NiO (nickelous oxide) (space group #166) (+5.4% shear strain between [11-20] and [1-100]) was studied in GGA-PBE, where its highest zone-center phonon frequency of the computed cell equals 431.3 1/cm, its largest single-site spin moment (m_max) equals 1.347 Bohr magnetons, its energy relative to the unstrained structure equals 6.376 meV per atom and its shear component of the stress tensor equals 4.119 GPa. As measured, unstrained NiO (NaCl type, rhombohedrally distorted, R-3m) has an ordered moment of 1.8 μB (for Ni).
ordered SnS1.75Se0.25 (space group #160) (+3.6% biaxial strain in the (0001) plane, other dimensions held) was studied in MACE-MPA-0+D3(BJ) (machine-learned potential), where its energy relative to the unstrained structure equals 19.61 meV per atom and its average in-plane stress (σxx + σyy)/2 (tensile > 0) equals 3.396 GPa.
Within PW91, β-trimagnesium diarsenide (space group #164) (remark: without LO-TO splitting) is found to have a highest optical phonon frequency at Γ of 291 1/cm.
Within PET-MAD-S 1.6 (machine-learned potential), low-temperature Ni3Sn2 (+1% biaxial strain in the (001) plane) is found to have an energy relative to the unstrained structure of 2.196 meV per atom and an average in-plane stress (σxx + σyy)/2 (tensile > 0) of 2.316 GPa.
cubic perovskite calcium zirconium trioxide (at 1.5 GPa) was studied in DFT-LDA, where its CBM effective mass equals 0.49 m0.
WC-type molybdenum monophosphide was studied in GGA-PBE, where its density of states within about 0.2 eV of the Fermi energy equals 0.385 states/eV per atom and its mean Fermi speed equals 6.273 10⁵ m/s.
Li2MnCoP2 (space group P-4m2) was studied in r2SCAN+rVV10, where its mean atomic volume equals 13.1 Å3/atom.
Within MACE-MPA-0+D3(BJ) (machine-learned potential), BH8NaO7 (space group #2) (+1% biaxial strain in the (001) plane) is found to have a mean atomic volume of 8.7 Å3/atom. In experiments on unstrained BH8NaO7 (P-1), the volume is 8.69 Å³/atom (diffraction).
C2Ge2Si3Zr (space group #156) was studied in rVV10, where its mean atomic volume equals 15.7 Å3/atom.
Within DFT-LDA, Co (cobalt metal) (space group #139) is found to have a magnetic moment of 1.64 μB/atom. In experiments on Co (P63/mmc), the saturation moment per atom is 1.715 μB (single crystal, Magnetic balance from -183 degC up).
Within GGA-PBEsol, BC8 germanium (at 2.5 GPa) is found to have a density of states within about 0.2 eV of the Fermi energy of 0.205 states/eV per atom.
Within GGA-PBEsol, ordered Hg0.25Zn0.75S (space group #6) (at 1.5 GPa) is found to have a lowest zone-center optical phonon frequency (negative if imaginary) of 25.56 1/cm.
A nanosheet of GaIn5Se6 (-0.75% biaxial strain in its plane) was studied in r2SCAN meta-GGA, where its CBM effective mass equals 0.20 m0.
Within r2SCAN meta-GGA, tetragonal perovskite lead(II) titanate (remark: doubtful: it relaxed to a cell whose proportions differ from the given one's by over 8%) is found to have a formation enthalpy of -2.59 eV/atom. Experiment gives it a formation enthalpy of -1195 kJ/mol (298 K).
Within DFT-LDA, a nanosheet of GeS (germanium(II) sulfide) (-0.8% uniaxial strain in its plane, at right angles to a shortest lattice vector) is found to have an IP of 5.01 eV.
Sr2Ca2Sb2O (space group Imm2) was studied in r2SCAN meta-GGA, where its compression modulus equals 44 GPa.
KMnSnF7 (space group Cmcm) was studied in r2SCAN meta-GGA, where its largest single-site spin moment (m_max) equals 4.630 Bohr magnetons.
Within PET-MAD-S 1.6 (machine-learned potential), C6NbTa5 (space group #47) (-0.75% biaxial strain in the (001) plane) is found to have a mean atomic volume of 11.0 Å3/atom.
Within HSE06@PBE, ordered Hf0.5Zr0.5O2 (space group #14) is found to have a calculated band gap of 5.71 eV.
A sheet of VSnSe4 was studied in r2SCAN meta-GGA, where its density of states within about 0.2 eV of the Fermi energy equals 0.363 states/eV per atom, its electron spin polarization in an energy window around EF equals 59.00 % and its largest single-site spin moment (m_max) equals 1.313 Bohr magnetons.
Within r2SCAN meta-GGA, YLuAl2O6 (space group I-42m) is found to have a mean atomic volume of 9.9 Å3/atom.
Ba2AlNbO6 (barium aluminum niobate) (space group #123) was studied in GGA-PBEsol, where its compression modulus equals 169 GPa.
Y5Si3Ge (space group P63/mcm) was studied in GGA-PBE, where its isotropic shear modulus μ (Hill approximation) equals 40.13 GPa, its polycrystalline Young's modulus (Hill) equals 101.4 GPa, its elastic constant C11 equals 135.9 GPa, its elastic constant C12 equals 65.31 GPa, its elastic constant C13 equals 37.95 GPa and its elastic constant C33 equals 103.8 GPa.
Within r2SCAN meta-GGA, Al3MoTi4 (space group #8) (-2% biaxial strain in the (100) plane) is found to have a mean atomic volume of 15.8 Å3/atom.